First-principles data

Ag2Al2STe3 in C2 / PET-OMAD-S (machine-learned potential) / E_f: -0.4 eV per atom
Ca4Cu4Sb3As in I4mm / LDA / DOS within ~0.4 eV of EF: 0.138 states/eV per atom / energy of mixing ΔE_mix (reference states: CaCuAs and CaCuSb, both in space group P4/nmm): 3.963 meV/atom
NbZrW in Imma / HSE06 (remark: without LO-TO splitting) / highest Γ-point phonon frequency: 325 cm⁻¹
CaScCu2Pb2 in P-3m1 / mBEEF / cell volume per atom: 22 Å³/atom
Ca3FeCu2O6 in C2/m / PBEsol / magnetization M: 0.3 μB/atom
YCuPdIn in F-43m / LDA / E_f: -0.6 eV per atom
BaSrCuO2Se in I4/mmm, biaxially strained by +1.5% in the (001) plane / PBEsol / DOS within ~0.4 eV of EF: 0.389 states/eV per atom / E(ε) − E(0): 5.266 meV/atom / ⟨σ∥⟩ (tension positive): 2.889 GPa
Pb2ZnS3 in Cmcm / PET-MAD-S 1.6 (machine-learned potential) / E_f: -0.6 eV per atom
Ir5Ni in P4/mmm, biaxially strained by -1% in the (110) plane / SevenNet-0 (machine-learned potential) / lowest zone-center optical phonon frequency (negative if imaginary): 43.88 cm⁻¹
SrNbNO2 in I4cm, +1% strain along the [110] axis, no transverse cell relaxation / r²SCAN0 / computed minimum direct energy gap: 3.954 eV / E(ε) − E(0): 1.245 meV/atom / applied uniaxial stress (σ > 0 for tension): 2.947 GPa [measured: unstrained SrNbNO2 (alloy, I4/mcm): band gap = 1.9 eV (optical absorption edge)]
A15 Mo3Ge / HSE06 / DOS within ~0.4 eV of EF: 0.399 states/eV per atom
Sc2AlN3 in P21/m / r2SCAN / hole effective mass mh* harmonically averaged over directions: 0.432 mₑ / arithmetic mean of the Voigt and Reuss shear moduli: 157.7 GPa / Hill Young's modulus EH: 383.3 GPa / νH: 0.215 / polycrystalline longitudinal elastic wave velocity vl: 10.15 km s⁻¹
MnCoNi3 in Cm / LDA / DOS within ~0.4 eV of EF: 1.614 states/eV per atom / spin polarization near EF: -22.91 % / maximum atom-resolved spin moment: 1.649 μ_B
ZrAg5 in Cmmm, using the ZrPd5 cell parameters / PBEsol / lowest zone-center optical phonon frequency (negative if imaginary): 133.3 cm⁻¹
SnHf3CGe3 in P3m1 / MS-B86bl / DOS within ~0.2 eV of EF: 0.170 states/eV per atom
ordered Cu2Te0.5Se2.5 in I4/m / WC (remark: doubtful: it includes the strain energy of another functional's geometry) / E_f: 0.0 eV per atom